According to HSE, Ba<sub>2</sub>O<sub>6</sub>ReTi [Fm-3m] has a computed bandgap of 1.8 eV. According to r2SCAN+rVV10, Cs<sub>2</sub>PtXe [Fm-3m] has a computed bandgap of 1.7 eV. According to HSE, CsAuI4 [P21/c] has a computed bandgap of 1.7 eV. At the HSE level, I<sub>2</sub>NbSe<sub>2</sub> [C2/m] shows a computed bandgap of 1.8 eV. According to r²SCAN, Co<sub>6</sub>Pt [R-3] has a computed bandgap of 0.0 eV. According to HSE, GeLi<sub>2</sub>O<sub>4</sub>Zn [I-4] has a computed bandgap of 5.0 eV. According to r²SCAN, Ta2W3N4 [P63/mmc] (no spin) has a computed bandgap of 0.0 eV. According to HSE, Au<sub>3</sub>Cl<sub>6</sub>Co [C2/m] has a computed bandgap of 2.0 eV. At the vdW-DF-cx level, F<sub>2</sub>Pb [P4/nmm] shows a computed bandgap of 4.0 eV. Measurements on F2Pb (CaF2 type, Fm-3m) find a band gap of 5.0 eV (approximate). At the r²SCAN level, La<sub>2</sub>NiO<sub>6</sub>Ru [P2<sub>1</sub>/c] shows a computed bandgap of 0.2 eV. At the HSE level, KLiMg2As2 [P4/nmm] shows a computed bandgap of 2.2 eV. At the r²SCAN level, Ru<sub>2</sub>Si<sub>2</sub>Th [I4/mmm] shows a computed bandgap of 0.0 eV. At the DD-r2SCANH level, K3VO4 [P213] shows a computed bandgap of 8.0 eV. According to r2SCAN+D4, BiSb [Pnma] has a computed bandgap of 0.1 eV. According to HSE, Cl<sub>2</sub>Na<sub>12</sub>O<sub>5</sub> [I4/mmm] has a computed bandgap of 3.5 eV. At the r²SCAN level, HPt [F-43m] shows a computed bandgap of 0.0 eV. According to HSE, BiInO<sub>5</sub>Ra<sub>2</sub> [Cc] has a computed bandgap of 1.6 eV. At the r2SCAN+rVV10 level, RbPaS3 [Pm-3m] shows a computed bandgap of 1.5 eV. At the HSE level, CaHfO<sub>6</sub>Y<sub>2</sub> [Cm] shows a computed bandgap of 5.4 eV. According to r²SCAN, Ru<sub>2</sub>Sc<sub>3</sub>Si<sub>3</sub> [P6<sub>3</sub>/mcm] has a computed bandgap of 0.0 eV. At the r²SCAN level, NaPd2Zn3 [P6/mmm] shows a computed bandgap of 0.0 eV. According to HSE, Ge<sub>3</sub>Mo<sub>4</sub>Se<sub>11</sub> [P3] has a computed bandgap of 1.4 eV. At the HSE level, Pr4Mn3GeO12 [P-1] (remark: 4f levels left out) shows a computed bandgap of 1.8 eV. At the r2SCAN+rVV10 level, half-Heusler GdPtSb shows a computed bandgap of 0.5 eV. At the r²SCAN level, LiO<sub>8</sub>V<sub>4</sub> [I-4m2] shows a computed bandgap of 0.0 eV. According to HSE06+D3, BrSbSe [Pnma] has a computed bandgap of 1.8 eV. In the lab, it shows a band gap of 1.92 eV (single crystal, photoconductivity spectrum). According to r²SCAN, KGaO2 [Pna21] has a computed bandgap of 3.8 eV. At the HSE level, F<sub>3</sub>GeRb [R3c] shows a computed bandgap of 5.7 eV. At the HSE level, demicheleite-(I) (BiIS) shows a computed bandgap of 2.6 eV. Experimentally, BiIS (Pnma) has an optical gap of 1.58 eV (light polarised E perpendicular to c). At the r2SCAN+U level, O<sub>5</sub>V<sub>2</sub> [I2<sub>1</sub>3] shows a computed bandgap of 3.3 eV. Experimentally, O5V2 (orthorhombic Pmmn) has an optical gap of 2.08 eV (powder, 300 K, UV-vis diffuse reflectance). At the HSE level, AgF<sub>7</sub>MgZn [P1] shows a computed bandgap of 3.0 eV. At the HSE level, Bi<sub>2</sub>La<sub>2</sub>PdPt [P3m1] shows a computed bandgap of 0.0 eV.